Simulation summary

In the lab, unstrained NiSc6Te2 (P-62m) shows a band gap of 0 eV (a metal, no gap). With GGA-PBEsol, we obtain for NiSc6Te2 (space group #189) (uniaxial ε_[11-20] = -2.4%, ε_⊥ = 0) a calculated band gap of 0.00 eV.